First-principles data

HSE06@PBE run on diamond cubic elemental silicon, (111) facet, 9.4 Å film, hydrogen-capped finished: calculated Eg (direct) = 2.558 eV; vs experiment: bulk Si (Fd-3m): smallest direct gap = 3.4 eV (298 K, at Γ)
r²SCAN+rVV10 run on 6H-cadmium(II) iodide (#164) finished: calculated Eg (direct) = 2.696 eV; vs experiment: CdI2 (P63mc): smallest direct gap = 3.8 eV (at an unstated temperature, by optical reflectivity, on a single crystal)
PBE0@PBE run on NaHFCl (#160), (11-20) facet, 10.2 Å film finished: calculated Eg (direct) = 6.918 eV
HSE06@PBE run on Ga2SeS (#186) finished: calculated Eg (direct) = 2.127 eV